DFT results

With r2SCAN+rVV10, we obtain for Ho2CTe (space group R-3m) a volume of 21.6 Å³/atom.
Measurements on MnTe (P63/mmc) find a volume of 26.62 Å³/atom (diffraction). With r2SCAN meta-GGA, we obtain for alpha-manganese telluride (space group P63/mmc, #194) a volume of 24.5 Å³/atom.
With r2SCAN meta-GGA, we obtain for Nd2Co2Ga (space group Immm, #71) a volume of 20.3 Å³/atom.
With r2SCAN meta-GGA, we obtain for NaClF4 (space group I4/mcm, #140) a volume of 13.2 Å³/atom.
Calculations on HgGa2Se3 (space group P21/m, #11) with r2SCAN meta-GGA yield a volume of 32.1 Å³/atom.
Calculations on Zr2Se3 (space group C2/m, #12) with r2SCAN meta-GGA yield a volume of 23.2 Å³/atom.
With r2SCAN meta-GGA, we obtain for Li2La2Co15 (space group R-3m, #166) a volume of 13.4 Å³/atom.
In the lab, NaFeO2 (Pna21) shows a volume of 13.60 Å³/atom (diffraction). Calculations on β-sodium ferrite with HSE06 hybrid DFT yield a volume of 13.6 Å³/atom.
Calculations on La2InSi2 (space group Pbam, #55) with r2SCAN meta-GGA yield a volume of 25.6 Å³/atom.
Measurements on Fe3C (Pnma) find a volume of 9.68 Å³/atom (220 K, diffraction). Calculations on cementite (iron carbide) (space group Pnma, #62) with r2SCAN meta-GGA yield a volume of 9.6 Å³/atom.
With revTPSS, we obtain for Fe5B2 (space group Cmmm) a volume of 9.3 Å³/atom.
In experiments on ScAg2In (Fm-3m), the volume is 18.97 Å³/atom (diffraction). Calculations on L21 ScAg2In with r2SCAN+rVV10 yield a volume of 18.9 Å³/atom.